crystal & symmetry & system & theory & remark & result & measured \\
\hline
Zr2Co3Si4(110) surface & Cmce & 7.2 Å thick film & HSE06 & - & density of states within about 0.2 eV of the Fermi energy 0.397 states/eV per atom & - \\
Ti3MoPt(001) surface & Cmcm & 6.6 Å thick film & HSE06 & - & theoretical band gap 0.0 eV & - \\
ordered Mg0.25Cd0.25Hg0.5S & I-42m & Zn_Cd, substituted fraction x = 1/8 & r2SCAN & - & a 5.847 Å; lattice constant c 11.59 Å; average distance from the impurity site to the 4 nearest atoms 2.361 Å; volumetric strain based on volume per atom -0.792 % & - \\
Mo2IrRh & Pmm2 & neutral Rh-on-Mo antisite (site 1 of 2), 32-atom cell & HSE06 & - & density of states within about 0.4 eV of the Fermi energy 0.550 states/eV per atom & - \\
Y2Pd4GaSn3 & P-4m2 & V_Pd⁰ (site 3 of 3), 30-atom cell, μi = μi(pure element) & r2SCAN & - & formation enthalpy 1.1 eV & - \\
BaRuRhP2 & I-4m2 & - & HISS & - & density of states within about 0.4 eV of the Fermi energy 0.277 states/eV per atom & - \\
InSb & Cmcm & Ga substituting for In (site 1 of 2), 8.33% Ga & r2SCAN+D4+SOC & doubtful: the k-mesh, or the interpolation on it, may be too coarse & density of states within about 0.4 eV of the Fermi energy 0.371 states/eV per atom & - \\
Mg2IrSi2(100) surface & P4/mbm & 12.4 Å thick film & r2SCAN & - & surface energy per unit area 1.7 J m⁻² & - \\
CaMg6VO8 & P4/mmm & v_Mg⁰ (site 3 of 3), 32 atoms/cell & PBEsol & - & net magnetic moment of the simulation cell (spin only) 4 μB; max. atomic spin moment ms 1.615 μB & - \\
Hf3Pt2NiAl3(10-10) surface & P-62m & 6.1 Å thick film & optPBE-vdW & - & work function 4.2 eV & - \\
YAP (yttrium orthoaluminate) & - & Se_Al, substituted fraction x = 1/8 & HSE06 & - & a 5.534 Å; unit cell dimension b 7.340 Å; lattice constant c 5.200 Å; average distance from the impurity site to the 6 nearest atoms 2.109 Å; volumetric strain based on volume per atom 4.215 % & - \\
Ge2Si & C2221 & Ge_i⁰, in the germanium-rich limit, using a cell of 24 atoms & r2SCAN & - & formation enthalpy 2.8 eV & - \\
YZrAs & P4/nmm & P_As, substituted fraction x = 1/8 & WC & - & density of states within about 0.4 eV of the Fermi energy 0.810 states/eV per atom & - \\
Ca2Zn3 & Immm & - & PBEsol & - & V/N 22 Å³/atom & - \\
SrCaZnAs2(010) surface & Cmc21 & 8.2 Å thick film & HSE06 & - & theoretical minimum vertical band gap 0.964 eV & - \\
GaAl2N3 & Cc & - & GW (G0W0@HSE06) & - & reflectance R at λ = 589 nm 11.71 %; real part of the complex refractive index at 589 nm 2.040; optical constant k at λ = 589 nm 0.000; real part of the complex refractive index at 193 nm 2.489; optical constant k at λ = 193 nm 0.180 & GaAl2N3 (alloy, P63mc): refractive index 2.211 (film, along c, prism coupling at 632.8 nm) \\
TaNb7 & I4/mmm & (100) surface, 6.9 Å film & PBEsol & doubtful & density of states within about 0.2 eV of the Fermi energy 1.269 states/eV per atom & - \\
Cd3PI3 & Pm & Si_P, substituted fraction x = 1/4 & PBEsol & doubtful: the moment doesn't fit the electron count, so bands are partly filled on this k-mesh & net magnetic moment of the simulation cell (spin only) 0.629 μB; max. atomic spin moment ms 0.130 μB & - \\
Bi2O2Se & I4/mmm & - & DD-RSH-CAM & - & theoretical widest band gap in the vicinity of the Fermi level 1.039 eV; theoretical HOMO-LUMO gap 1.039 eV & - \\
Cu6InSi & Pmm2 & V_Cu⁰ (site 3 of 4), 32-atom cell, μi = μi(pure element) & PET-OMat-S (machine-learned potential) & - & formation enthalpy 0.6 eV & - \\
WV2O6 & P42/mnm & - & PBEsol & - & V/N 10 Å³/atom & volume 10.55 Å³/atom (diffraction) \\
HfRuPdGa & I-4m2 & - & PBEsol & - & lowest optical phonon frequency at Γ (imaginary shown as negative) 133.3 1/cm & - \\
Ca3STe2(10-10) surface & P63/mmc & 7.3 Å thick film & r2SCAN & doubtful: the cells may differ in a second way, such as a distortion that only some of them made, so their differences needn't come from the stated change & surface energy per unit area 0.8 J m⁻² & - \\
PtNi3Cu2Al4 & P3m1 & Ga substituting for Al (next to 3 Al, 2 Ni and 3 Pt), 1 in 16 & r2SCAN & - & density of states within about 0.4 eV of the Fermi energy 0.468 states/eV per atom & - \\